Crystal  Space group  Method  Remark  K0 [GPa]  lab value
Al1 Mn1 Ni1 Si1  F-43m  MACE-MPA-0 (machine-learned potential)  -  143  -
C2 Cu3 Mn9 N1  P-3m1  PET-OMat-S (machine-learned potential)  -  76  -
Cd3 S1 Se2 Te1 Zn1  Cm  PBEsol  -  52  -
Ni5 Pd2  C2/m  MEAM (force field)  -  188  -
TiTaGe2Si2  F222  MACE-MPA-0 (machine-learned potential)  -  170  -
C1 Ca6 O2 Si1  Fm-3m  PBEsol  -  69  -
Mg3CdSnSiO8  R3m  SevenNet-0 (machine-learned potential)  -  136  -
Al1 As2 Ga1  Cm  PET-MAD-S 1.6 (machine-learned potential)  -  67  -
Fe1 O6 Pb2 Ru1  Fm-3m  MACE-MPA-0 (machine-learned potential)  not the ground state  165  -
Fe2 S1 Se1  P4mm  rev-vdW-DF2  -  46  -
gallium(III) antimonide-I  -  PBE  -  45  bulk modulus 57 GPa
Al1 Ga1 In1 O6 Sc1  Cm  MACE-MPA-0+D3(BJ) (machine-learned potential)  -  129  -
Ag2 Hg1 Sr1  Cmcm  PBE  -  44  -
CoIr3  Pm-3m  PBEsol  -  362  -
Au3NbSe4  P-43m  PET-OMAD-S (machine-learned potential)  -  36  -
Al1 Ga4 Sb5  Imm2  PBE  -  45  -
Pb2SeS  P4/mmm  PBE  -  49  -
S2 Se2 Ta1 W1  P-6m2  PBE+D3(BJ)  -  59  -
LaSi2NbO8  I-4m2  PBEsol  -  183  -
Bi4AsTeSe3Br  Cm  PET-OMat-S+D3(BJ) (machine-learned potential)  -  28  -
Ba2 Hf1 O6 Zr1  P4/mmm  PBEsol  -  168  -
Se3 Te1 Zn4  Amm2  r²SCAN+D3(BJ)  -  64  -
Ba1 Cl1 Sb1  Cc  PET-OMAD-S (machine-learned potential)  -  26  -
Au1 Pt1 Sn8  C222  PBE  -  52  -